Calculated properties

Hf2Mn3Fe in R-3m, (10-10)-plane biaxial strain: +2.25%
functional: DFT-PBEsol
lattice constant c: 12.40 Å
density: 11.48 g/cm³
mean distance to the nearest neighbour: 2.530 Å
shortest distance from Hf to its first shell of neighbours: 2.764 Å
longest distance from Hf to its first shell of neighbours: 3.052 Å
strain normal to the (10-10) plane: -2.385 %

Rb2AgF5 in P4/mmm, -1.5% [100] uniaxial strain
functional: DFT-r2SCAN
lattice constant c: 4.372 Å
density: 4.023 g/cm³
mean distance to the nearest neighbour: 2.267 Å
shortest distance from Rb to its first shell of neighbours: 2.947 Å
longest distance from Rb to its first shell of neighbours: 3.040 Å
mean transverse strain: 0.241 %

Hf2InN in R-3m, +1% [11-20] uniaxial strain
functional: DFT-r2SCAN
lattice constant c: 22.21 Å
density: 12.04 g/cm³
mean distance to the nearest neighbour: 2.447 Å
shortest distance from N to its first shell of neighbours: 2.234 Å
longest distance from N to its first shell of neighbours: 2.246 Å
mean transverse strain: -0.249 %

LaCuPb in P63mc, (10-10)-plane biaxial strain: -1.5%
functional: DFT-r2SCAN
lattice constant c: 7.869 Å
density: 9.074 g/cm³
mean distance to the nearest neighbour: 2.871 Å
shortest distance from Cu to its first shell of neighbours: 2.762 Å
longest distance from Cu to its first shell of neighbours: 3.325 Å
strain normal to the (10-10) plane: 1.193 %

PuO in R-3m, +0.8% [1-100] uniaxial strain
functional: DFT-PBEsol
lattice constant c: 8.527 Å
density: 15.29 g/cm³
mean distance to the nearest neighbour: 2.416 Å
shortest distance from O to its first shell of neighbours: 2.416 Å
longest distance from O to its first shell of neighbours: 2.421 Å
mean transverse strain: -0.237 %
observed: unstrained PuO (Fm-3m): density 13.89 g/cm³ (X-ray density from lattice constant, X-ray diffraction)

Sc2FeCo3 in R-3m, -1.6% biaxial strain in the (0001) plane
functional: DFT-PBEsol
remark: doubtful
lattice constant c: 11.54 Å
strain normal to the (0001) plane: 1.142 %

hexagonal mercuric oxide, (10-10)-plane biaxial strain: -0.75%
functional: HSE06+D3
lattice constant c: 8.785 Å
density: 10.53 g/cm³
mean distance to the nearest neighbour: 2.033 Å
shortest distance from Hg to its first shell of neighbours: 2.033 Å
longest distance from Hg to its first shell of neighbours: 2.033 Å
strain normal to the (10-10) plane: 0.478 %
observed: unstrained HgO (trigonal, P3121): a = 3.577, c = 8.681 Å, density 11.14 g/cm³

Li7NbO6 in R3, (11-20)-plane biaxial strain: +1%
functional: DFT-r2SCAN
lattice constant c: 14.71 Å
density: 3.053 g/cm³
mean distance to the nearest neighbour: 1.919 Å
shortest distance from O to its first shell of neighbours: 1.854 Å
longest distance from O to its first shell of neighbours: 2.094 Å
strain normal to the (11-20) plane: -0.794 %

barium orthovanadate (Ba3V2O8) in R-3m, +1% [1-100] uniaxial strain
functional: DFT-r2SCAN
lattice constant c: 21.30 Å
density: 5.134 g/cm³
mean distance to the nearest neighbour: 1.932 Å
shortest distance from V to its first shell of neighbours: 1.703 Å
longest distance from V to its first shell of neighbours: 1.723 Å
mean transverse strain: -0.285 %
observed: unstrained Ba3V2O8 (Sr3(PO4)2 type, R-3m): density 5.2 g/cm³ (single crystal, X-ray density, X-ray diffraction); unstrained Ba3V2O8 (R-3m): a = 5.791, c = 21.321 Å (diffraction)

PdPtCu2O4 in P2/m, -3% [001] uniaxial strain
functional: DFT-r2SCAN
lattice constant c: 6.035 Å
density: 9.188 g/cm³
mean distance to the nearest neighbour: 1.919 Å
shortest distance from Pt to its first shell of neighbours: 1.919 Å
longest distance from Pt to its first shell of neighbours: 1.919 Å
mean transverse strain: 1.890 %

Ru2NiCuAl2 in P4mm, +0.5% [100] uniaxial strain
functional: DFT-r2SCAN
lattice constant c: 17.22 Å
density: 8.312 g/cm³
mean distance to the nearest neighbour: 2.527 Å
shortest distance from Ni to its first shell of neighbours: 2.466 Å
longest distance from Ni to its first shell of neighbours: 2.973 Å
mean transverse strain: -0.183 %

ordered Cd0.5Hg0.5S in R3m, (10-10)-plane biaxial strain: -0.75%
functional: DFT-HSE06
lattice constant c: 20.27 Å
density: 6.129 g/cm³
mean distance to the nearest neighbour: 2.547 Å
shortest distance from S to its first shell of neighbours: 2.543 Å
longest distance from S to its first shell of neighbours: 2.558 Å
strain normal to the (10-10) plane: 0.804 %

Ti3Pd5 in P4/mmm, -1.2% uniaxial strain along [100]
functional: DFT-r2SCAN
lattice constant c: 11.47 Å
density: 9.148 g/cm³
mean distance to the nearest neighbour: 2.658 Å
shortest distance from Pd to its first shell of neighbours: 2.606 Å
longest distance from Pd to its first shell of neighbours: 3.306 Å
mean transverse strain: 0.537 %
observed: unstrained Ti3Pd5 (tetragonal tP8, P4/mmm): a = 3.263, c = 11.436 Å

MgCd2HgS4 in I-42m, +0.8% uniaxial strain along [100]
functional: DFT-HSE06
lattice constant c: 11.68 Å
density: 4.817 g/cm³
mean distance to the nearest neighbour: 2.491 Å
shortest distance from Mg to its first shell of neighbours: 2.452 Å
longest distance from Mg to its first shell of neighbours: 2.452 Å
mean transverse strain: -0.331 %

Co7Pd in P-6m2, (10-10)-plane biaxial strain: -0.5%
functional: DFT-PBEsol
lattice constant c: 4.017 Å
density: 9.806 g/cm³
mean distance to the nearest neighbour: 2.451 Å
shortest distance from Co to its first shell of neighbours: 2.413 Å
longest distance from Co to its first shell of neighbours: 2.616 Å
strain normal to the (10-10) plane: 0.406 %

YRu3Si2 in P6/mmm, (10-10)-plane biaxial strain: -1%
functional: DFT-r2SCAN
lattice constant c: 3.562 Å
density: 7.849 g/cm³
mean distance to the nearest neighbour: 2.525 Å
shortest distance from Si to its first shell of neighbours: 2.392 Å
longest distance from Si to its first shell of neighbours: 2.401 Å
strain normal to the (10-10) plane: 1.003 %

Sb8S9 in R-3m, -1.6% [1-100] uniaxial strain
functional: r2SCAN+D3(BJ)
lattice constant c: 96.80 Å
density: 4.920 g/cm³
mean distance to the nearest neighbour: 2.707 Å
shortest distance from S to its first shell of neighbours: 2.635 Å
longest distance from S to its first shell of neighbours: 2.892 Å
mean transverse strain: 0.642 %

Ge4Si3C in R3m, (11-20)-plane biaxial strain: +3%
functional: DFT-r2SCAN
lattice constant c: 38.06 Å
density: 4.043 g/cm³
mean distance to the nearest neighbour: 2.236 Å
shortest distance from Ge to its first shell of neighbours: 2.241 Å
longest distance from Ge to its first shell of neighbours: 2.527 Å
strain normal to the (11-20) plane: -1.379 %

trirutile WV2O6, -1.5% [100] uniaxial strain
functional: DFT-r2SCAN
lattice constant c: 8.895 Å
density: 6.720 g/cm³
mean distance to the nearest neighbour: 1.934 Å
shortest distance from O to its first shell of neighbours: 1.925 Å
longest distance from O to its first shell of neighbours: 2.014 Å
mean transverse strain: 0.584 %
observed: unstrained WV2O6 (trirutile, P42/mnm): a = 4.629, c = 8.912 Å (X-ray powder diffraction), density 6.64 g/cm³ (powder, X-ray density)

AgBi2PSe2 in I-4m2
functional: DFT-r2SCAN
remark: doubtful
lattice constant c: 18.54 Å

Sn2PtSe6 in P-3m1
functional: r2SCAN+rVV10
remark: doubtful: two programs disagree under rev-vdW-DF2
lattice constant c: 17.83 Å

germanium carbide (GeC) in P63/mmc
functional: r2SCAN+rVV10
remark: doubtful: two programs disagree under rev-vdW-DF2
lattice constant c: 7.209 Å

lead metastannate (PbSnO3) in R-3
functional: DFT-r2SCAN
remark: doubtful: two programs disagree under PBEsol
lattice constant c: 20.05 Å
mean distance from the Pb site to its 6 nearest neighbours: 2.959 Å

Fe3Cu4 in R3, (10-10)-plane biaxial strain: +4.5%
functional: DFT-PBEsol
lattice constant c: 6.449 Å
density: 8.441 g/cm³
mean distance to the nearest neighbour: 2.425 Å
shortest distance from Cu to its first shell of neighbours: 2.445 Å
longest distance from Cu to its first shell of neighbours: 2.652 Å
strain normal to the (10-10) plane: -3.041 %